Simulation summary

According to optB86b-vdW, ordered CdS₀.₅Se₀.₅(112̄0) surface (R3̄m) (4.0 Å slab) has a theoretical band gap of 0.97 eV.
At the DFT (LDA) level, the (110) surface of zinc-blende NbN (F-43m) (10.1 Å film) shows a theoretical band gap of 0.00 eV. Experiment gives bulk NbN (Fm-3m) a band gap of 0 eV (a metal, no gap).
According to DFT (PBEsol), TiN (I4/mmm) has a theoretical band gap of 0.00 eV. Measurements on TiN (rock-salt (B1), Fm-3m) find a band gap of 0 eV (a metal, no gap).
At the rSCAN level, Cs3P2Cl9 (P-3m1) shows a theoretical band gap of 2.40 eV.
According to rSCAN, Ga₄AlSb₂As₃ (Cm) has a theoretical band gap of 0.71 eV.
According to AM05, InGaAsP (Pmc2₁) has a theoretical band gap of 0.37 eV.
At the DFT (PBEsol) level, the (110) surface of RuIrGaAl (P4mm) (6.3 Å film) shows a theoretical band gap of 0.00 eV.
At the BLYP+D3(BJ) level, zinc blende CdSe(110) surface (F4̄3m) (17.2 Å slab) shows a theoretical band gap of 1.11 eV. Measurements on bulk CdSe (sphalerite, F-43m) find a band gap of 1.7 eV (300 K, direct).